DFT results

Cs2SnPbI6 [P4/mmm] | PBEsol | calculated Eg: 0.6 eV [measured: Cs2SnPbI6 (alloy, Pnma): band gap = 1.35 eV (film, optical absorption onset)]
SnSi2Ge3(1 0 0) surface [I-4m2], 8.2 Å film with H-terminated surfaces | HSEsol | conduction band minimum below the vacuum level: 3.4 eV
PbGeO4 [Cmmm] | PBE+D3 | calculated HOMO-LUMO gap: 0.055 eV
RuCoSi2 [P21] | PBE | E_form: -0.6 eV/atom
In2CS(11-20) surface [R3m], d_slab = 3.8 Å | PBEsol | mean distance to the closest neighbouring atom: 2.207 angstrom | film thickness (nucleus to nucleus): 2.200 angstrom | smallest interatomic separation: 2.115 angstrom
Si3Ge2Sn [P3m1], (11-20) surface, 8.0 Å film, hydrogen-capped | PBEsol | ionisation energy: 4.6 eV
Mn6MgInC2 [Fm-3m] | WC | electronic density of states near the Fermi level (within about 0.4 eV): 0.928 states/eV per atom | spin polarization near EF: -28.23 % | highest spin moment of any atom: 1.506 μB
ordered Mg0.2Cd0.8Se(11-20) surface [R3m], d_slab = 8.7 Å | PBE | mean distance to the closest neighbouring atom: 2.607 angstrom | film thickness (nucleus to nucleus): 7.034 angstrom | smallest interatomic separation: 2.536 angstrom